Calculated properties

compound  space group  system  theory  remark  result  experiment
LaCN2I  P21/m  -  GGA-PBEsol  doubtful: two programs disagree under PBEsol  mean electron mass 1.41 m_e  -
Li5Pt  No. 123  -  PET-OMAD-S (machine-learned potential)  -  elastic constant C11 24.69 GPa; elastic constant C12 36.72 GPa; elastic constant C13 19.03 GPa; elastic constant C33 29.45 GPa; elastic constant C44 18.30 GPa  -
geikielite (MgTiO3)  R-3  +1% biaxial strain in the (11-20) plane  r2SCAN+D3(BJ)-ATM  -  theoretical band gap 4.0 eV  unstrained MgTiO3 (geikielite, R-3): band gap 3.7 eV
Ag2B2Se3S  P1  -  GGA-PBEsol  -  hole mass (harmonic mean over directions) 0.593 m_e; shear modulus (Hill average) 13.67 GPa; Young's modulus (Hill average) 34.63 GPa; highest zone-centre vibration of the computed cell 747.0 cm⁻¹; energy of mixing from AgBS2 and AgBSe2 in the C2/c structure 2.286 meV/atom; Poisson's ratio (Hill average) 0.267  -
Cu5InAl4  No. 123  -  GGA-PBEsol  -  volume 14 Å³/atom  -
L12 NbRu3  No. 221  uniaxial strain ε = +1% along [001]  SCAN  -  density of states within about 0.2 eV of the Fermi level 1.009 states/eV per atom; mean Fermi velocity 5.186 10⁵ m/s; energy relative to the unstrained cell 0.903 meV/atom; uniaxial stress, positive in tension 2.812 GPa  -
RbZnAs  No. 194  -  vdW-DF-cx  -  bulk modulus 30 GPa  -
Sr2SH2  No. 139  -  PET-MAD-S 1.6+D3(BJ) (machine-learned potential)  -  lowest optical phonon at the zone centre (negative if imaginary) 103.8 cm⁻¹  -
Sn2CuIn  No. 123  -  LDA (VWN)  -  density of states within about 0.2 eV of the Fermi level 0.429 states/eV per atom  -
W5TiN6  No. 187  -  GGA-PBEsol  -  density of states within about 0.4 eV of the Fermi level 0.435 states/eV per atom  -
HfSnSe2Te2  P-3m1  -3.6% uniaxial strain along [0001], other dimensions held  rev-vdW-DF2  without LO-TO splitting  top optical phonon 232 cm-1  -
MgCuIn  No. 107  -  HSE06 hybrid DFT  -  theoretical band gap 0.0 eV  -
GeS2  P41212  -  HSE06 hybrid DFT  -  energy of formation -0.3 eV/atom  GeS2 (P21/c): formation enthalpy -125 kJ/mol (at 298 K, by fluorine bomb calorimetry)
L12 Pt3Ni  Pm-3m  -  GGA-PBEsol  without LO-TO splitting  top optical phonon 213 cm-1  -
BiSBr (bismuth thiobromide)  No. 11  (100)-plane biaxial strain: +1.6%  HSE06+D3  -  theoretical band gap 2.2 eV  unstrained BiSBr (SbSI type, Pnma): band gap 1.88 eV
CaNbB4  No. 191  -  HSE06 hybrid DFT  -  density of states within about 0.4 eV of the Fermi level 0.251 states/eV per atom  -
Ge5Si3  No. 6  +3.6% biaxial strain in (001), no Poisson relaxation  GGA-PBEsol  -  energy relative to the unstrained cell 31.79 meV/atom; mean in-plane stress, positive in tension 5.974 GPa  -
Ge9Si  R3m  -  HSE06 hybrid DFT  -  theoretical smallest direct gap 0.861 eV; hole mass (harmonic mean over directions) 0.090 m_e  -
Mg3Zn3S2Te4  No. 156  -  r2SCAN meta-GGA  -  volume 28 Å³/atom  -
K2Na2SnO4  No. 12  -  TASK  -  mean electron mass 0.50 m_e  -
Ni9GaGe2  No. 164  -  HSE06 hybrid DFT  -  theoretical band gap 0.0 eV  -
Ba4Mg3ZnAl2  No. 8  -  r2SCAN meta-GGA  -  density of states within about 0.4 eV of the Fermi level 0.696 states/eV per atom; highest zone-centre vibration of the computed cell 275.9 cm⁻¹; energy of mixing from Ba2Zn2Al and Ba2Mg2Al in the Immm structure 12.60 meV/atom  -
MnTiF6  Fm-3m  +1% uniaxial strain along [111]  PBEsol+U  -  net moment 0.6 μB/atom  -
ZrAgGa2  P4/mmm  at 4.5 GPa  rev-vdW-DF2  -  density of states within about 0.2 eV of the Fermi level 0.353 states/eV per atom; mean Fermi velocity 6.307 10⁵ m/s  -
TaW2  No. 227  -  HISS  -  density of states within about 0.2 eV of the Fermi level 0.456 states/eV per atom  -
MoPt2-type CrNi2  No. 71  -  r2SCAN meta-GGA  -  density of states within about 0.2 eV of the Fermi level 0.907 states/eV per atom; mean Fermi velocity 2.915 10⁵ m/s; shear modulus (Hill average) 117.0 GPa; Young's modulus (Hill average) 304.9 GPa; Poisson's ratio (Hill average) 0.303; longitudinal speed of sound in a polycrystal 6.827 km/s  -
Sr4GeS5  I4/mmm  -  GGA-PBEsol  without LO-TO splitting  top optical phonon 302 cm-1  -
Li2HfI6  R-3  -  GW (G0W0@PBEsol)  -  theoretical smallest direct gap 3.713 eV  -
Ba2ZrGeO6  No. 225  -  vdW-DF-cx  -  energy of formation -3.1 eV/atom  -
wurtzite gallium monophosphide  -  +3.6% biaxial strain in (10-10), no Poisson relaxation  DFT-LDA  -  energy relative to the unstrained cell 33.42 meV/atom; mean in-plane stress, positive in tension 6.832 GPa  -
YVS4  No. 2  at 1 GPa  DD-RSH-CAM  -  theoretical smallest direct gap 2.900 eV  -
GaAl4P5  I-4  -  TM  -  volume 20 Å³/atom  -